Computed values

| Formula | Symmetry | Case | Theory | Result | measured |
|---|---|---|---|---|---|
| ordered HfS1.5Se0.5 | - | two-dimensional crystal | HSE06@PBE | conduction band minimum below the vacuum level 4.77 eV | - |
| L10 NiPt | P4/mmm | - | vdW-DF | mean density of states in a window of roughly ±0.2 eV centred on E_F 1.537 states/eV per atom; average v_F 3.147 10⁵ m/s; spin polarization around the Fermi energy -61.67 %; largest atomic spin magnetic moment 0.736 Bohr magnetons | Ni0.5Pt0.5 (alloy, Fm-3m): ordered moment = 0.28 μB (for Ni, magnetic diffuse neutron scattering) |
| Zn4ZrP2As2 | P4/mmm | - | MACE-MPA-0 (machine-learned potential) | c44 21.80 GPa | - |
| ordered Hg0.5Zn0.5S0.375Te0.625 | No. 156 | - | Stillinger-Weber (force field) | G_VRH 19.08 GPa; VRH-averaged elastic modulus E 51.93 GPa; c11 86.74 GPa; c12 50.63 GPa; c13 47.67 GPa; c33 96.47 GPa | - |